SrMg2Cu (Cmcm) / BEEF-vdW / volume: 26 Å³/atom
rutile tin(IV) oxide, (100) in-plane biaxial strain of -1.5% / GLLB-SC / hole mass (harmonic mean over directions): 1.614 m_e
V2CoNi3 (P4/mmm) / PET-OMat-S (machine-learned potential) / elastic constant C44: 122.4 GPa / Poisson's ratio (Hill average): 0.320 / longitudinal speed of sound in a polycrystal: 6.106 km/s / transverse speed of sound in a polycrystal: 3.139 km/s / elastic Debye temperature: 463.5 K
pyrite-type SiP2 (Pa-3) / r2SCAN meta-GGA / density: 3.196 g/cm³ / mean distance to the nearest neighbour: 2.232 Å / lattice constant a: 5.720 Å / mean distance from the Si site to its 6 nearest neighbours: 2.406 Å; vs lab value: a = 5.681 Å (diffraction)
Be5Fe (F-43m, no. 216), FM spin arrangement / RPA@PBEsol (remark: doubtful: it includes the strain energy of another functional's geometry) / formation energy: -0.1 eV/atom
Ir2O2BrCl3 (C2, no. 5) / r2SCAN+rVV10 / density: 6.637 g/cm³ / mean distance to the nearest neighbour: 2.149 Å / lattice constant a: 5.207 Å / lattice constant b: 11.13 Å / lattice constant c: 5.211 Å / β of the conventional cell: 93.16 °
X2-scandium monosilicate / r2SCAN meta-GGA / shortest distance from O to its first shell of neighbours: 1.620 Å / longest distance from O to its first shell of neighbours: 2.334 Å
CaCu4In (F-43m, no. 216), (110) in-plane biaxial strain of +1% / DFT (PBEsol) / volume: 15 Å³/atom
tetragonal CHN (I4mm), at 1 GPa / PET-OMAD-S+D3(BJ) (machine-learned potential) / volume: 11 Å³/atom
SnBi4S7 (Cm), -4.5% uniaxial strain along [100] / r2SCAN meta-GGA / mean electron effective mass: 0.23 m_e
In2Al3P5 (R3m) / r2SCAN meta-GGA / hole mass (harmonic mean over directions): 0.342 m_e
GaAl3P2Sb2 (Cm, no. 8), (001) in-plane biaxial strain of +1% / PET-OMat-S (machine-learned potential) / volume: 25 Å³/atom